DFT results

CrCu8 (space group I4/mmm) | DFT (r2SCAN) | cell volume per atom 11.9 Å³/atom
monoclinic NiVO$_{4}$(001) surface (space group No. 12), 6.0-Å-thick slab | DFT (r2SCAN) (remark: doubtful: the gap is so narrow that the bands may be crossed or inverted) | calculated E$_{g}$ 0.08 eV
monoclinic PdAgF$_{4}$ (space group No. 15), Cl$_\text{F}$ defect (2-fold site), substituted fraction x = 1/16 | DFT (r2SCAN) | substitutional energy 0.90 eV
trigonal TaNbCSe$_{2}$ (space group No. 156) | r2SCAN+D3(BJ) | a-axis lattice constant 3.319 Å | c-axis length 9.006 Å | mass density 8.579 g/cc | ⟨d$_{NN}$⟩ 2.385 Å | avg. interlayer spacing 9.007 Å
monoclinic SnGeS$_{3}$ (space group No. 14) | r2SCAN+rVV10 | cell volume per atom 24.4 Å³/atom [measured: volume 24.47 Å³/atom (diffraction)]
trigonal Hf$_{3}$TaS$_{7}$Se (space group No. 156) | r2SCAN+D3(BJ) | a-axis lattice constant 3.580 Å | c-axis length 23.69 Å
tetragonal SrScAs(100) surface (space group No. 139), 8.7-Å-thick slab | hybrid DFT (HSE06) | calculated E$_{g}$ 0.00 eV
orthorhombic PbSnTe$_{2}$ (space group No. 51), Pb$_\text{Te}$[0] defect (next to 4 Pb and 2 Sn), 32-atom supercell, elemental reference states | DFT (r2SCAN) | energy of formation 1.72 eV
cubic Rb$_{2}$RuI$_{6}$(111) surface (space group No. 225), 12.7-Å-thick slab | HISS | E$_{vac}$ − E$_{VBM}$ 6.36 eV
monoclinic RbGeFBr$_{2}$ (space group No. 11), V$_\text{F}$[0] defect, 40-atom supercell | r2SCANh | calculated widest band gap in the vicinity of the Fermi level 2.345 eV | calculated ε(lowest unoccupied) − ε(highest occupied) 2.345 eV | total magnetization of the cell 1 Bohr magnetons | maximum local spin moment 0.356 Bohr magnetons
tetragonal Ag$_{3}$Al$_{5}$ (space group No. 123) | EAM (force field) | wavenumber of the lowest-lying optical phonon at the Brillouin zone centre (negative if imaginary) 54.85 cm-1
rhombohedral Sc$_{2}$AuAl$_{3}$ (space group No. 166), C$_\text{i}$[0] defect, 24-atom supercell | rev-vdW-DF2 | DOS near E$_{F}$ (about ±0.4 eV) 0.594 states/eV per atom
rhombohedral Ba$_{3}$La$_{4}$O$_{9}$ (space group No. 146) | MACE-MPA-0 (machine-learned potential) | bulk modulus 85 GPa
orthorhombic ordered Hf$_{0.25}$Ti$_{0.75}$O$_{2}$ (space group No. 71) | r2SCAN+D3(BJ) | cell volume per atom 10.9 Å³/atom
Te3As4 (space group R-3m), neutral Te vacancy (6-fold site), 49-atom cell | HSEsol | DOS near E$_{F}$ (about ±0.4 eV) 0.321 states/eV per atom
orthorhombic Si$_{2}$CSn (space group No. 42) | DFT (r2SCAN) | ΔH$_{f}$ 0.39 eV/atom
In$_{2}$Ga$_{4}$Te$_{5}$Se, V$_\text{Te}$[0] defect (site 5 of 5) in a sheet, 36-atom supercell | DFT-PBEsol (remark: doubtful) | electron affinity (EA) 3.78 eV
U3RuRh2Sn3 (space group P-6) | PET-OMat-S (machine-learned potential) | bulk modulus 124 GPa
orthorhombic In$_{2}$AlP$_{3}$(010) surface (space group No. 36), 10.5-Å-thick slab | vdW-DF3-opt1 | electron affinity (EA) 4.08 eV
TaW (space group P-1), (010) surface, 10.5 Å film | DFT (r2SCAN) | work function Φ 4.15 eV
triclinic Ba$_{4}$SrPbCa$_{2}$Se$_{6}$S$_{2}$ (space group No. 1) | DFT-PBEsol | electron effective mass 0.43 m_0
CoPdNi14 (space group Amm2), neutral Ni vacancy (site 4 of 7), 48-atom cell | DFT (r2SCAN) | DOS near E$_{F}$ (about ±0.4 eV) 1.139 states/eV per atom | spin polarisation near the Fermi level -74.17 % | maximum local spin moment 2.043 Bohr magnetons
rhombohedral BaLaNO (space group No. 160), Li$_\text{i}$[0] defect, 28-atom supercell, elemental reference states | hybrid DFT (HSE06) (remark: doubtful: it includes the strain energy of another functional's geometry) | energy of formation 1.24 eV
trigonal Pt$_{2}$In$_{3}$ (space group No. 164), Pd$_\text{Pt}$ defect, substituted fraction x = 1/18 | DFT-PBEsol | DOS near E$_{F}$ (about ±0.4 eV) 0.238 states/eV per atom
TiCrP8 (space group C2) | hybrid DFT (HSE06) (remark: doubtful) | magnetic moment 0.01 μB per atom
NaCuZrS3 (space group Cmcm), Cd substituting for Cu, 1 in 6 | hybrid DFT (HSE06) | calculated widest band gap in the vicinity of the Fermi level 1.483 eV | calculated ε(lowest unoccupied) − ε(highest occupied) 0.000 eV [measured: undoped NaCuZrS3 (Cmcm): band gap 1.4 eV (powder, diffuse reflectance)]
delafossite PdCoO$_{2}$ (space group No. 166), Rh$_\text{Pd}$ defect, substituted fraction x = 1/7 | hybrid DFT (HSE06) | substitutional energy 0.17 eV
tetragonal IrRh$_{4}$(110) surface (space group No. 87), 8.5-Å-thick slab | r2SCAN+D3(BJ)-ATM | DOS near E$_{F}$ (about ±0.2 eV) 1.376 states/eV per atom
orthorhombic ordered InSe$_{0.5}$S$_{0.5}$(110) surface (space group No. 31), 7.6-Å-thick slab | optB86b-vdW | calculated E$_{g}$ 0.83 eV
rhombohedral ZrNb$_{3}$O$_{6}$ (space group No. 148), Ta$_\text{Nb}$ defect, substituted fraction x = 1/12 | hybrid DFT (HSE06) | a-axis lattice constant 8.154 Å | c-axis length 14.51 Å | mean distance between the dopant and its 5 nearest neighbours 2.113 Å | ΔV/V (per-atom volumes) 0.032 %
monoclinic Nb$_{2}$W$_{8}$Mo (space group No. 12) | DFT-PBEsol (remark: without LO-TO splitting) | maximum zone-center phonon frequency (no LO-TO splitting) 269 cm-1
monoclinic Y$_{2}$FeC$_{2}$ (space group No. 12), V$_\text{C}$[0] defect (next to 2 Fe), 30-atom supercell, elemental reference states | hybrid DFT (HSE06) (remark: doubtful: it includes the strain energy of another functional's geometry) | energy of formation 0.43 eV